{"compound": "Co2Sn3", "space_group": "P63/mmc", "system": "(0001) surface, 18.9 Å film", "method": "HISS", "density of states within about 0.2 eV of the Fermi level [states/eV per atom]": 0.352}
{"compound": "beta-Be₃N₂ (101̄0)", "system": "film thickness 9.8 Å", "method": "r2SCAN meta-GGA", "theoretical band gap [eV]": 3.28, "observed": "Be3N2 (Ia-3): band gap = 3.8 eV (film, ellipsometry)"}
{"compound": "rhombohedral Hf₂La₄O₁₂Ti", "space_group": "R3̄, rhombohedral", "method": "MACE-MPA-0 (machine-learned potential)", "elastic constant C44 [GPa]": 76.82, "highest zone-centre vibration of the computed cell [cm⁻¹]": 701.6, "energy of mixing from La4Ti3O12 and La4Hf3O12 in the R-3 structure [meV/atom]": 13.21, "Poisson's ratio (Hill average)": 0.294, "longitudinal speed of sound in a polycrystal [km/s]": 5.775, "transverse speed of sound in a polycrystal [km/s]": 3.121}
{"compound": "cubic AsRhTe", "space_group": "P2₁3, cubic", "method": "PET-OMAD-S (machine-learned potential)", "formation energy [eV/atom]": -0.49}
{"compound": "triclinic ordered CdAs₁.₂₅P₀.₇₅", "space_group": "P1, triclinic", "method": "GLLB-SC", "remark": "doubtful", "hole mass (harmonic mean over directions) [m_e]": 0.641}
{"compound": "hexagonal C₂Nb₄SSn (112̄0)", "space_group": "P6̄m2, hexagonal", "system": "film thickness 6.5 Å", "method": "r²SCAN+SOC", "remark": "doubtful", "density of states within about 0.2 eV of the Fermi level [states/eV per atom]": 0.596}
{"compound": "hexagonal Co₃IrNb₂ (101̄0)", "space_group": "P6₃/mmc, hexagonal", "system": "film thickness 12.3 Å", "method": "DFT (PBEsol)", "work function [eV]": 4.31}
{"compound": "HfZr3S6Se2", "space_group": "P1", "system": "neutral Li interstitial, 24-atom cell, from the pure elements", "method": "optB88-vdW", "remark": "doubtful: it includes the strain energy of another functional's geometry", "formation energy [eV]": -1.89}